First-principles data

* CsCo2F7 [No. 123]: r2SCAN+U largest atomic moment 3.08 μB, magnetisation 0.00 T, lead of parallel spins over the best other order -171 meV per magnetic atom
* RbMnCl3 [No. 194]: r2SCAN+U largest atomic moment 4.47 μB, magnetisation 0.00 T, lead of parallel spins over the best other order -28 meV per magnetic atom [experiment: RbMnCl3 (phase not stated): ordered moment = 4.2 μB (for Mn, 4.2 K, from (102) magnetic line, neutron diffraction)]
* MnI2 [No. 58]: r2SCAN+U+rVV10 largest atomic moment 4.60 μB, magnetisation 0.00 T, lead of parallel spins over the best other order -24 meV per magnetic atom [experiment: MnI2 (hexagonal, P-3m1): ordered moment = 4.6 μB (for Mn, neutron diffraction)]
* CuCrO2 [P63/mmc]: r2SCAN+U largest atomic moment 2.44 μB, magnetisation 0.00 T, lead of parallel spins over the best other order -4 meV per magnetic atom [experiment: CuCrO2 (R-3m): ordered moment = 2.8 μB (for Cr, give or take 0.2, the largest moment of an elliptical helix, at 5 K, by neutron diffraction, on a single crystal)]